First-principles data

CuAgAl2Te4 in P1, +3% biaxial strain in the (001) plane, other dimensions held / GGA-PBEsol / energy relative to the unstrained structure 17.27 meV/atom / average in-plane stress (tensile positive) 3.048 GPa
α-yttrium pyrosilicate in #2, under uniaxial strain of +0.5% in the [001] direction / GGA-PBEsol / average volume per atom 11.9 Å^3/atom; vs measured: unstrained Y2Si2O7 (P-1): volume = 11.89 Å³/atom (diffraction)
magnesium orthogermanate in #12 / MACE-MPA-0+D3(BJ) (machine-learned potential) / compression modulus 142 GPa; vs measured: Mg2GeO4 (Pnma): bulk modulus = 124.6 GPa (powder, synchrotron XRD in a diamond-anvil cell)
Ag3 Mo5 in #12 / LAK / N(E) within ~0.2 eV of E$_F$ 0.793 states/eV per atom
Al5Ga3P6Sb2 in Cm / HLE17 / theoretical E$_g$ (direct) 0.895 eV
KBi2NbSe6 in C2/m / GGA-PBEsol / unit cell dimension a 15.97 angstrom / b-axis lattice constant 7.020 angstrom / lattice parameter c 10.99 angstrom / ρ 5.851 g cm⁻³ / mean nearest-neighbor separation 2.660 angstrom / conventional unit-cell parameter β 109.4 °
cadmium gallate in #111 / GGA-PBEsol / wavenumber of the lowest-lying optical phonon at the Brillouin zone centre (negative if imaginary) 84.62 cm⁻¹ / mean clamped-ion dielectric constant 4.016 / mean long-wavelength refractive index 2.004
Si7 Sn9 in #156, at 6 GPa / SCAN / N(E) within ~0.4 eV of E$_F$ 0.155 states/eV per atom
Cd1 O8 Pd4 in #166 / GGA-PBEsol / N(E) within ~0.4 eV of E$_F$ 0.610 states/eV per atom
NaTlZn2P2 in P-3m1 / GGA-PBEsol / elastic Debye temperature θ$_D$ 270.1 K
Co1 Ru7 in #225 / optB86b-vdW / N(E) within ~0.2 eV of E$_F$ 1.040 states/eV per atom
Ge1 Se1 Sn1 Te1 in #6, (001) in-plane biaxial strain of -1.5% / r²SCAN+rVV10 / average volume per atom 27.3 Å^3/atom